DFT results

crystal & space group & system & measured & functional & remark & result \\
\hline
scandium(III) sulfide (Sc$_{2}$S$_{3}$) & No. 70 & (010) face, 10.3 Å thick & Sc2S3 (Fddd): optical gap = 2.53 eV (at an unstated temperature, by diffuse reflectance, on a powder) & HSE06 hybrid DFT & - & calculated band gap 2.19 eV \\
PdV & No. 129 & (001) face, 17.8 Å thick & - & r2SCAN+D3(BJ)+SOC & - & E$_{surf}$ 2.30 J m-2 \\
Ni$_{5}$Pd$_{2}$Co$_{2}$ & - & slab cut parallel to the (100) plane, about 10 Å thick, orientation given in the ordered crystal's axes, with iron in place of the outermost cobalt & - & GGA-PBEsol & - & work function Φ 4.33 eV \\
Mg$_{2}$Pb$_{10}$Te$_{5}$Se$_{6}$S & No. 107 & - & - & PET-OMat-S (machine-learned potential) & doubtful: the cell and its end members may not have kept one structure & energy of mixing ΔE$_{mix}$ (reference states: Pb$_{5}$MgSe$_{3}$S$_{3}$ and Pb$_{5}$MgTe$_{3}$Se$_{3}$, both in space group P4/mmm) 3.424 meV atom⁻¹ \\
Zn$_{3}$La$_{2}$Ca & No. 123 & - & - & GGA-PBEsol & - & density of states N(E) averaged over approximately E$_{F}$ ± 0.4 eV 0.826 states/eV per atom \\
In8TeS2Se5 & Pm & - & - & r2SCAN+D3(BJ) & - & calculated band gap 0.91 eV \\
PdPtSc$_{2}$ & No. 225 & (110) face, 11.5 Å thick & - & MS-PBEl & - & density of states N(E) averaged over approximately E$_{F}$ ± 0.2 eV 0.626 states/eV per atom \\
Sn$_{2}$AuLa$_{5}$ & No. 55 & (100) face, 12.1 Å thick & - & r2SCAN+SOC & doubtful: it includes the strain energy of another functional's geometry & E$_{surf}$ 0.83 J m-2 \\
TaCsP2O8 & C2/m & F_O (site 2 of 3), sublattice concentration 1/24 & - & r2SCAN+rVV10 & doubtful: it includes the strain energy of another functional's geometry & substitution energy 0.96 eV \\
BiWSc$_{2}$O$_{8}$ & No. 65 & (010) face, 6.9 Å thick & - & r2SCAN meta-GGA & doubtful & work function Φ 6.14 eV \\
PdNiGa$_{2}$V$_{12}$ & No. 202 & - & - & v2-sregTM & - & density of states N(E) averaged over approximately E$_{F}$ ± 0.4 eV 1.252 states/eV per atom; spin polarization near E$_{F}$ 6.87 %; maximum site-projected spin moment 0.350 μ_B \\
Cu$_{3}$SbTeS$_{3}$ & No. 8 & - & - & DFT-LDA & - & density of states N(E) averaged over approximately E$_{F}$ ± 0.4 eV 0.408 states/eV per atom \\
Zr4TiC5 & R-3m & neutral N interstitial, 30-atom cell & - & r2SCAN+SOC & - & density of states N(E) averaged over approximately E$_{F}$ ± 0.4 eV 0.162 states/eV per atom \\
Sc3Pd2Al3Si & P-62m & (10-10) surface, 18.4 Å film & - & r2SCAN meta-GGA & - & E$_{surf}$ 1.60 J m-2 \\
Cu4ZnSn & F-43m & As substituting for Sn, 1 in 4 & - & SevenNet-l3i5 (machine-learned potential) & - & substitution energy 0.58 eV \\
Al$_{3}$Pd$_{4}$Ti & No. 166 & (11$\bar{2}$0) face, 8.7 Å thick & - & HSE06 hybrid DFT & doubtful: it includes the strain energy of another functional's geometry & E$_{surf}$ 1.42 J m-2 \\
Zn$_{2}$SSe & No. 6 & substitutional phosphorus on the selenium site (site 2 of 4), substitution level 1/8 & - & AM05 & doubtful: it includes the strain energy of another functional's geometry & substitution energy 2.00 eV \\
Hf4PtS10 & C2/m & sheet, 1 layer & - & vdW-DF-C09 & - & ionisation energy 6.35 eV \\
BiAu & No. 70 & (001) face, 11.6 Å thick & - & GGA-PBEsol & - & E$_{surf}$ 0.43 J m-2 \\
Ni$_{2}$LaGeN & No. 63 & (100) face, 3.7 Å thick & - & GGA-PBEsol & - & density of states N(E) averaged over approximately E$_{F}$ ± 0.2 eV 0.581 states/eV per atom \\
SnCs$_{2}$Br$_{2}$Cl$_{4}$ & No. 139 & - & - & HSE06 hybrid DFT & - & calculated energy separation between the highest filled and lowest empty states 3.282 eV \\
Heusler Co$_{2}$FeGe & No. 225 & substitutional molybdenum on the cobalt site, substitution level 1/16 & - & GGA-PBEsol & - & density of states N(E) averaged over approximately E$_{F}$ ± 0.4 eV 1.071 states/eV per atom; spin polarization near E$_{F}$ -57.15 %; total magnetization of the cell 41.29 μ_B; maximum site-projected spin moment 2.844 μ_B \\
FeCoAl & P3m1 & neutral Fe-on-Co antisite (14-fold site), 36-atom cell, from the pure elements & - & MS-PBEl & doubtful: it includes the strain energy of another functional's geometry & formation energy E$_{f}$ 0.55 eV \\
RhCoPt2 & R-3m & (11-20) surface, 6.7 Å film & - & GGA-PBEsol & - & avg. NN distance r$_{NN}$ 2.524 Å; height difference between the highest and lowest nuclei in the film 5.264 Å; smallest interatomic separation 2.390 Å \\